Computed values

- lithium palladium silicide (LiPd₂Si) (Fm3̄m, #225): HISS (remark: without LO-TO splitting) highest zone-center phonon 442 cm-1
- sodium cadmium chloride (Na₂CdCl₄) (Cmmm, #65): r2SCAN (remark: without LO-TO splitting) highest zone-center phonon 220 cm-1
- yttrium scandium indium nitride (YScIn₂N₄) (P4mm, #99), -2% isotropic strain within the (001) plane: HSE06 (remark: without LO-TO splitting) highest zone-center phonon 614 cm-1
- indium gallium molybdenum oxide (InGaMo₂O₈) (P3̄m1, #164): PET-MAD-S 1.6 (machine-learned potential) (remark: without LO-TO splitting) highest zone-center phonon 983 cm-1
- strontium calcium lead telluride (Sr₂CaPbTe₄) (P2/m, #10), [001] axis strained by +1.5%, remaining dimensions unchanged: HSE06 (remark: without LO-TO splitting) highest zone-center phonon 172 cm-1
- In₃AlSb₂As₂ (C2, #5), 1.5 GPa: PBEsol (remark: without LO-TO splitting) highest zone-center phonon 345 cm-1
- lanthanum chromium oxide (LaCrO₃) (R3̄c, #167): PET-OMat-S (machine-learned potential) (remark: not the ground state; without LO-TO splitting) highest zone-center phonon 684 cm-1
- rhodium aluminum silicide (Rh₂AlSi₂) (P3̄m1, #164), in the Ni₂AlSi₂ lattice: HISS (remark: without LO-TO splitting) highest zone-center phonon 521 cm-1
- PbGeSi₄ (Cm, #8): r2SCAN (remark: without LO-TO splitting) highest zone-center phonon 500 cm-1
- magnesium tin sulfide (Mg₃SnS₄) (P4/mmm, #123): PET-OMAD-S (machine-learned potential) (remark: without LO-TO splitting) highest zone-center phonon 297 cm-1
- intermetallic MgZnGa (F4̄3m, #216): AM05 (remark: without LO-TO splitting) highest zone-center phonon 239 cm-1
- magnesium mercury zinc sulfide (MgHg₂Zn₃S₆) (P3m1, #156): r2SCAN (remark: without LO-TO splitting) highest zone-center phonon 388 cm-1
- GeSiC₂ (P4̄m2, #115), -1.2% isotropic strain within the (001) plane: PBEsol (remark: without LO-TO splitting) highest zone-center phonon 797 cm-1
- PdAuIn2 (P4/mmm), at 10 GPa: r2SCAN (remark: without LO-TO splitting) highest zone-center phonon 174 cm-1
- chalcopyrite AgInTe₂, -2.4% isotropic strain within the (100) plane: MACE-MPA-0 (machine-learned potential) (remark: without LO-TO splitting) highest zone-center phonon 157 cm-1 [measured: unstrained AgInTe2 (I-42d): highest zone-centre phonon 168 cm⁻¹ (far-infrared reflectivity)]
- Ca₄OS₃ (Pmn2₁, #31): PBEsol (remark: without LO-TO splitting) highest zone-center phonon 374 cm-1